GaAlTe2 in P3m1, 2D form, 2 monolayers by HSE06@PBE => calculated band gap 1.63 eV
Si2GeN4(010) slab in P21/m, 4.4 Å slab by DFT (LDA) => calculated band gap 0.65 eV
PtNi3Al4(110) slab in P4/mmm, 4.1 Å slab by r²SCAN+rVV10 => calculated band gap 0.00 eV
ZrCl4 in P2/c by HSE03 => calculated band gap 4.59 eV
rock-salt TaC(001) slab in Fm-3m, 4.5 Å slab by DFT (LDA) => calculated band gap 0.00 eV
SnGe in F-43m, (110) surface, 11.0 Å film, hydrogen-capped by DFT-r2SCAN => calculated band gap 0.57 eV
SiSSe in P3m1 by PBE+D3(BJ) => calculated band gap 0.60 eV
SnGeO4(001) slab in P2/c, 7.6 Å slab by DFT-HSE06 => calculated band gap 2.31 eV
Pb2SSe(11-20) slab in R-3m, 8.6 Å slab by RPBE => calculated band gap 1.37 eV [experiment: bulk PbS0.5Se0.5 (alloy, Fm-3m): band gap = 0.33 eV (300 K)]
TiNiSi2, thin film exposing the (001) face, ≈10-Å-thick layer with the outermost Ti substituted by Hf, indices in the ordered crystal's lattice basis by DFT-PBEsol => calculated band gap 0.00 eV
Al5Sb2PAs2 in Cm by HSE06@PBE => calculated band gap 1.59 eV
RbO3I in R3m by DFT-PBEsol => calculated band gap 2.46 eV [experiment: band gap = 4.0 eV (powder)]